Simulation summary

TiPdSn in P63/mmc; r²SCAN; crystallographic density D_x 8.646 g/cm³; average nearest-neighbour interatomic distance 2.725 Å; unit-cell edge length a 4.582 Å; cell length c 5.768 Å; Sn-site bond length averaged over the 11 nearest neighbours 2.889 Å
K2YBiSe4 in P2/m; r²SCAN; crystallographic density D_x 4.814 g/cm³; average nearest-neighbour interatomic distance 3.007 Å; unit-cell edge length a 7.383 Å; unit-cell parameter b 4.239 Å; cell length c 8.006 Å; conventional unit cell angle β 107.7 deg
Fr2Se2S in Cmc21; r²SCAN; crystallographic density D_x 5.175 g/cm³; average nearest-neighbour interatomic distance 2.780 Å; unit-cell edge length a 8.028 Å; unit-cell parameter b 12.15 Å; cell length c 8.368 Å; mean nearest-neighbour distance of Se 2.245 Å
Mg2SiS4 in Fd-3m; r²SCAN; crystallographic density D_x 2.590 g/cm³; average nearest-neighbour interatomic distance 2.276 Å; unit-cell edge length a 10.17 Å; S-site bond distance averaged over the first neighbor shell 2.160 Å
Hf2GaSb3 in P-4m2; r²SCAN; crystallographic density D_x 9.906 g/cm³; average nearest-neighbour interatomic distance 2.899 Å; unit-cell edge length a 3.912 Å; cell length c 8.677 Å; Hf-site bond length averaged over the 9 nearest neighbours 2.989 Å; vs observed: a = 3.898, c = 8.627 Å (X-ray powder diffraction)
In2Ga2AsP3 in R3m; r²SCAN; crystallographic density D_x 4.676 g/cm³; average nearest-neighbour interatomic distance 2.387 Å; unit-cell edge length a 4.040 Å; cell length c 40.48 Å; mean nearest-neighbour distance of P 2.241 Å; mean nearest-neighbour distance of As 2.337 Å
SrCaO2 in Pnma; r²SCAN; crystallographic density D_x 4.199 g/cm³; average nearest-neighbour interatomic distance 2.349 Å; unit-cell edge length a 6.075 Å; unit-cell parameter b 3.508 Å; cell length c 11.86 Å; Ca-site bond length averaged over the 4 nearest neighbours 2.278 Å
VIr5 in Cmmm; r²SCAN; crystallographic density D_x 20.07 g/cm³; average nearest-neighbour interatomic distance 2.663 Å; unit-cell edge length a 3.821 Å; unit-cell parameter b 11.43 Å; cell length c 3.834 Å; V-site bond length averaged over the 12 nearest neighbours 2.682 Å
BaAuO2 in C2/m; r²SCAN; crystallographic density D_x 8.424 g/cm³; average nearest-neighbour interatomic distance 2.193 Å; unit-cell edge length a 7.335 Å; unit-cell parameter b 10.18 Å; cell length c 3.868 Å; conventional unit cell angle β 90.20 deg
Y10PN in P2/m; GGA-PBEsol; crystallographic density D_x 4.673 g/cm³; average nearest-neighbour interatomic distance 2.985 Å; unit-cell edge length a 6.288 Å; unit-cell parameter b 3.574 Å; cell length c 14.92 Å; conventional unit cell angle β 98.30 deg
ScAgCuMg in F-43m; r²SCAN; crystallographic density D_x 5.708 g/cm³; average nearest-neighbour interatomic distance 2.833 Å; unit-cell edge length a 6.543 Å; Mg-site bond length averaged over the 8 nearest neighbours 2.833 Å
Y2PdPtAu2Ag2 in C222; GGA-PBEsol; crystallographic density D_x 12.46 g/cm³; average nearest-neighbour interatomic distance 2.925 Å; unit-cell edge length a 5.850 Å; unit-cell parameter b 8.473 Å; cell length c 5.856 Å; average distance from Pd to its 12 nearest neighbors 2.950 Å
Cs2GeF4Br2 in I4/mmm; HSE; crystallographic density D_x 3.555 g/cm³; average nearest-neighbour interatomic distance 2.236 Å; unit-cell edge length a 7.505 Å; cell length c 9.524 Å; average distance from Cs to its 4 nearest neighbors 3.079 Å
CsRbCa2Sb2 in P4mm; r²SCAN; crystallographic density D_x 3.516 g/cm³; average nearest-neighbour interatomic distance 3.405 Å; unit-cell edge length a 5.432 Å; cell length c 8.677 Å; Sb-site bond length averaged over the 4 nearest neighbours 3.176 Å
NaGe2H3O5 in P1; r²SCAN; crystallographic density D_x 2.810 g/cm³; average nearest-neighbour interatomic distance 1.394 Å; unit-cell edge length a 3.065 Å; unit-cell parameter b 6.136 Å; cell length c 7.904 Å; Na-site bond length averaged over the 4 nearest neighbours 2.270 Å
Zr4Mo in C2/m; r²SCAN; crystallographic density D_x 7.154 g/cm³; average nearest-neighbour interatomic distance 2.813 Å; unit-cell edge length a 14.19 Å; unit-cell parameter b 4.817 Å; cell length c 3.134 Å; conventional unit cell angle β 93.35 deg
Na4GaI2Cl3 in Cm; r²SCAN; crystallographic density D_x 3.141 g/cm³; average nearest-neighbour interatomic distance 2.905 Å; unit-cell edge length a 14.18 Å; unit-cell parameter b 4.252 Å; cell length c 10.50 Å; conventional unit cell angle β 119.4 deg
Al2Te3 in I41md; GGA-PBEsol; crystallographic density D_x 4.196 g/cm³; average nearest-neighbour interatomic distance 2.602 Å; unit-cell edge length a 7.666 Å; cell length c 11.77 Å; Al-site bond length averaged over the 4 nearest neighbours 2.638 Å; vs observed: Al2Te3 (phase not stated): density 4.5 g/cm³ (300 K)
MgScB4 in Pmma, (2+2) SL; r²SCAN; crystallographic density D_x 3.179 g/cm³; average nearest-neighbour interatomic distance 2.024 Å; unit-cell edge length a 5.392 Å; unit-cell parameter b 3.520 Å; cell length c 6.193 Å; average distance from Mg to its 12 nearest neighbors 2.510 Å
KTlH2F4 in I422; r²SCAN; crystallographic density D_x 4.624 g/cm³; average nearest-neighbour interatomic distance 1.561 Å; unit-cell edge length a 5.722 Å; cell length c 7.052 Å; F-site bond distance averaged over the first neighbor shell 1.139 Å
LaPt2Zn3 in P6/mmm; r²SCAN; crystallographic density D_x 11.07 g/cm³; average nearest-neighbour interatomic distance 2.717 Å; unit-cell edge length a 5.461 Å; cell length c 4.210 Å; La-site bond length averaged over the 18 nearest neighbours 3.350 Å
C4Te6 in P21/c; rVV10; crystallographic density D_x 4.912 g/cm³; average nearest-neighbour interatomic distance 1.936 Å; cell length c 11.39 Å; Te-site bond distance averaged over the first neighbor shell 2.108 Å
Ca4Pd4LiZn in C2/m; r²SCAN; crystallographic density D_x 5.110 g/cm³; average nearest-neighbour interatomic distance 2.747 Å; unit-cell edge length a 7.160 Å; unit-cell parameter b 8.725 Å; cell length c 7.163 Å; conventional unit cell angle β 107.0 deg
Cd3SeTe2 in C2/c; r²SCAN; crystallographic density D_x 6.950 g/cm³; average nearest-neighbour interatomic distance 2.878 Å; unit-cell edge length a 7.312 Å; unit-cell parameter b 12.80 Å; cell length c 7.290 Å; conventional unit cell angle β 109.9 deg
Na2LaBiTeS3 in Pm; r²SCAN; crystallographic density D_x 4.753 g/cm³; average nearest-neighbour interatomic distance 2.878 Å; unit-cell edge length a 7.346 Å; unit-cell parameter b 4.238 Å; cell length c 7.407 Å; conventional unit cell angle β 110.6 deg
Ta3Al2Si4 in C2; r²SCAN; crystallographic density D_x 8.698 g/cm³; average nearest-neighbour interatomic distance 2.606 Å; unit-cell edge length a 4.827 Å; unit-cell parameter b 8.387 Å; cell length c 6.689 Å; conventional unit cell angle β 90.15 deg
NiLi7 in Fm-3m; r²SCAN; crystallographic density D_x 1.367 g/cm³; average nearest-neighbour interatomic distance 2.845 Å; unit-cell edge length a 8.047 Å; Li-site bond length averaged over the 12 nearest neighbours 2.845 Å
Cd4MgSe2Te3 in Imm2; HSE; crystallographic density D_x 5.206 g/cm³; average nearest-neighbour interatomic distance 2.743 Å; unit-cell edge length a 4.516 Å; unit-cell parameter b 4.517 Å; cell length c 31.73 Å; Mg-site bond length averaged over the 4 nearest neighbours 2.785 Å
InAl2P3 in I-4m2; r²SCAN; crystallographic density D_x 3.280 g/cm³; average nearest-neighbour interatomic distance 2.404 Å; unit-cell edge length a 3.966 Å; cell length c 16.85 Å; P-site bond length averaged over the 4 nearest neighbours 2.431 Å
CrSe2 in Pa-3; r²SCAN; crystallographic density D_x 6.078 g/cm³; average nearest-neighbour interatomic distance 2.527 Å; unit-cell edge length a 6.122 Å; Se-site bond length averaged over the 4 nearest neighbours 2.591 Å
Mg4BeSe2Te3 in Imm2; HSE; crystallographic density D_x 3.798 g/cm³; average nearest-neighbour interatomic distance 2.599 Å; unit-cell edge length a 4.274 Å; unit-cell parameter b 4.276 Å; cell length c 30.95 Å; Be-site bond length averaged over the 4 nearest neighbours 2.512 Å
W2CGe in R3m; r²SCAN; crystallographic density D_x 14.21 g/cm³; average nearest-neighbour interatomic distance 2.271 Å; unit-cell edge length a 3.124 Å; cell length c 18.77 Å; W-site bond length averaged over the 3 nearest neighbours 2.139 Å